Calculated properties

NbMo$_3$N$_4$ in P6$_3$mc, at 5 gigapascals by DFT-PBEsol -> volume 10 Å3/atom
K₂TiMoO₆ in P4/mmm by DFT (r2SCAN) -> volume 12 Å3/atom
CsRbPdIBr5 in Imm2 by SevenNet-0 (machine-learned potential) -> volume 37 Å3/atom
FePtGeSi in P2$_1$ by DFT-PBE (remark: doubtful) -> volume 14 Å3/atom
LaRu$_3$Si$_2$ in P6/mmm, -0.8% (0001) biaxial strain by DFT-PBE -> volume 17 Å3/atom [expt.: unstrained LaRu3Si2 (P63/m): volume 16.55 Å³/atom (diffraction)]
rutile TiO$_2$ in P4$_2$/mnm by DFT-PBE -> volume 11 Å3/atom [expt.: volume 10.41 Å³/atom (diffraction)]
CdZn$_2$Te$_3$ in P6$_3$mc by Stillinger-Weber (force field) -> volume 30 Å3/atom
In$_2$Ga$_2$SeTe$_3$ in Fmm2, +3% (100) biaxial strain by RPBE -> volume 34 Å3/atom
Pb$_3$HgSe$_4$ in R3m by DFT-PBEsol -> volume 35 Å3/atom
Cu$_3$AsS$_4$ in Pmn2$_1$, -1.6% (001) biaxial strain by PBEsol+D3(BJ) -> volume 17 Å3/atom [expt.: unstrained Cu3AsS4 (Pmn21): volume 18.27 Å³/atom (diffraction)]
SnCdSi$_2$O$_6$ in C2/c by DFT-PBEsol -> volume 13 Å3/atom
ScAlO$_3$ in R3c by DFT (LDA) -> volume 9 Å3/atom [expt.: ScAlO3 (Pnma): volume 9.30 Å³/atom (293 K, diffraction)]
Sr$_2$TiRuO$_6$ in P4/mmm, +2.4% (100) biaxial strain by DFT-PBEsol (remark: doubtful) -> volume 12 Å3/atom
MoCrO$_4$ in Cmm2, [100] axis strained uniaxially by +2% by MACE-MPA-0 (machine-learned potential) (remark: doubtful: it relaxed to a cell whose proportions differ from the given one's by over 8%) -> volume 11 Å3/atom
AlSb in F-43m, +2.4% biaxial strain in the (111) plane by PBE+D3(BJ) -> volume 31 Å3/atom [expt.: unstrained AlSb (F-43m): volume 28.86 Å³/atom (diffraction)]
PtMoSe$_2$Te$_2$ in P-6m2 by rev-vdW-DF2 -> volume 23 Å3/atom